First-principles data

Calculations on hexagonal iron germanide with rMS-RPBEl yield a magnetic moment of 0.71 μB/atom. Experiment gives FeGe (cubic B20, P213) a saturation moment per atom of 0.5 μB.

With r²SCAN, we obtain for Ba<sub>3</sub>La<sub>6</sub>CoCu<sub>2</sub> (space group P-31m) (P-31m atomic arrangement with 67% mixed pairs) a density of states within about 0.4 eV of the Fermi level of 1.500 states/eV per atom.

Calculations on thulium oxyselenide (Tm<sub>2</sub>O<sub>2</sub>Se) (space group P-3m1) (lattice parameters set to Tm<sub>2</sub>O<sub>2</sub>S values) with PBEsol+SOC yield a density of states within about 0.2 eV of the Fermi level of 2.761 states/eV per atom, a largest spin moment on one atom of 1.559 μB and a largest orbital moment on one atom, in size of 2.548 μB.

With DD-PBE0, we obtain for sulfur dioxide (SO<sub>2</sub>) (space group Aea2) a calculated band gap of 7.18 eV.

Calculations on full-Heusler MnIr<sub>2</sub>Si with SevenNet-0 (machine-learned potential) (remark: doubtful: the cell is unstable against strain in DFT) yield an elastic constant C11 of 306.2 GPa, an elastic constant C12 of 283.9 GPa and an elastic constant C44 of -49.73 GPa.

With LDA, we obtain for ordered Cd<sub>0.5</sub>Mg<sub>0.5</sub>Se (space group P3m1) a volume of 26.4 Å³/atom.

Calculations on C<sub>8</sub>H<sub>5</sub>NiS<sub>5</sub> (space group P2<sub>1</sub>) (at 6 GPa) with PBEsol+SOC yield a largest spin moment on one atom of 0.305 μB and a largest orbital moment on one atom, in size of 0.019 μB.

Calculations on RuPt<sub>3</sub>Al<sub>4</sub> (space group P4/mmm) with RPA@r2SCAN yield a formation energy of -0.94 eV/atom.